tetragonal molybdenum (I4/mmm, #139)
functional: DFT-PBE
volume: 16.1 Å³ per atom
observed: Mo (Im-3m): volume = 15.57 Å³/atom (diffraction)

trigonal SnSi5C6 (P3m1, #156), +1.5% uniaxial strain along [11-20]
functional: DFT (LDA)
mean transverse strain: -0.251 %

monoclinic TiSi2O6 (C2, #5), -1.5% biaxial strain in the (001) plane
functional: MACE-MPA-0+D3(BJ) (machine-learned potential)
energy relative to the unstrained cell: 1.397 meV/atom
mean in-plane stress, positive in tension: -1.016 GPa

monoclinic Mg4SSeTe2 (Cm, #8)
functional: DFT-PBEsol
density: 3.377 g/cm³
mean distance to the nearest neighbour: 2.564 Å
lattice constant a: 13.98 Å
lattice constant b: 8.665 Å
lattice constant c: 10.26 Å
β of the conventional cell: 132.8 °

SnSi3C4 (P-43m), -1% uniaxial strain along [111]
functional: DFT-PBEsol
lattice constant a: 4.512 Å
density: 4.538 g/cm³
mean distance to the nearest neighbour: 1.928 Å
shortest distance from Sn to its first shell of neighbours: 2.094 Å
longest distance from Sn to its first shell of neighbours: 2.101 Å
mean transverse strain: 0.138 %

rhombohedral ZrTa6C7 (zirconium tantalum carbide) (R-3m, #166), -1.5% biaxial strain in the (0001) plane
functional: PET-OMat-S (machine-learned potential)
energy relative to the unstrained cell: 8.787 meV/atom
mean in-plane stress, positive in tension: -8.371 GPa

orthorhombic W6Mo intermetallic (Fmmm, #69), -0.75% uniaxial strain along [010]
functional: DFT-PBEsol
density of states within about 0.2 eV of the Fermi level: 0.463 states/eV per atom
energy relative to the unstrained cell: 1.399 meV/atom
uniaxial stress, positive in tension: -3.250 GPa

rhombohedral PdAu2In3 intermetallic (R3m, #160), at 4 GPa
functional: RPBE
density of states within about 0.2 eV of the Fermi level: 0.374 states/eV per atom

Ti2N2O (Cmc21)
functional: GLLB-SC
remark: doubtful
hole mass (harmonic mean over directions): 2.291 m_e

Hg3Zn3SSe5 (P3m1)
functional: Stillinger-Weber (force field)
volume: 24.8 Å³ per atom

Ag2TaNbO6 (P4/m)
functional: DFT-PBE
lowest optical phonon at the zone centre (negative if imaginary): -165.0 cm⁻¹

tetragonal ScInAl2N4 (scandium indium aluminum nitride) (I-4, #82)
functional: DFT-PBE
theoretical smallest direct gap: 2.913 eV

hexagonal manganous sulfide (P6_3/mmc, #194)
functional: DFT-PBEsol
remark: doubtful
density of states within about 0.2 eV of the Fermi level: 0.367 states/eV per atom

hexagonal diamond (carbon), +1.6% biaxial strain in the (0001) plane, other dimensions held
functional: RPBE
hole mass (harmonic mean over directions): 0.455 m_e
energy relative to the unstrained cell: 10.97 meV/atom
mean in-plane stress, positive in tension: 18.42 GPa
observed: unstrained C (diamond, Fd-3m): hole mass = 0.75 m_e (Hall effective mass)

rhombohedral ordered In0.5Ga0.5Se (R3m, #160)
functional: SevenNet-l3i5+D3(BJ) (machine-learned potential)
remark: without LO-TO splitting
highest zone-center phonon frequency: 260 cm⁻¹

tetragonal LuScAl2O6 (lutetium scandium aluminum oxide) (I-42m, #121)
functional: RPBE
volume: 10.0 Å³ per atom

hexagonal TiSiC2 (P6_3mc, #186), +1% biaxial strain in the (0001) plane
functional: PET-OMAD-S (machine-learned potential)
lowest optical phonon at the zone centre (negative if imaginary): 109.8 cm⁻¹

Ba2ZrFeO6 (Fm-3m)
functional: revPBE
remark: doubtful: it includes the strain energy of another functional's geometry
formation energy: -2.37 eV per atom

cubic ordered In0.75Ga0.25N (P-43m, #215)
functional: DFT-PBEsol
volume: 14.4 Å³ per atom

PdNiSi4 (R-3m)
functional: PET-OMat-S (machine-learned potential)
remark: doubtful: it relaxed to a cell whose proportions differ from the given one's by over 8%
shear modulus (Hill average): 32.08 GPa
Young's modulus (Hill average): 89.03 GPa
elastic constant C11: 184.7 GPa
elastic constant C12: 113.5 GPa
elastic constant C13: 104.1 GPa
elastic constant C33: 178.1 GPa

cubic TaAg3 intermetallic (Pm-3m, #221), on the lattice of TaRu3
functional: DFT-PBE
density of states within about 0.2 eV of the Fermi level: 1.555 states/eV per atom
mean Fermi velocity: 2.284 10⁵ m/s

trigonal PdMn2 intermetallic (P-3m1, #164)
functional: DFT-PBE
remark: not the ground state
net magnetic moment: 2.49 μB per atom

PtZnGe2 (P-3m1)
functional: PET-OMAD-S (machine-learned potential)
formation energy: -0.22 eV per atom

SnSi2O6 (C2)
functional: HSE06@PBE
theoretical band gap: 5.28 eV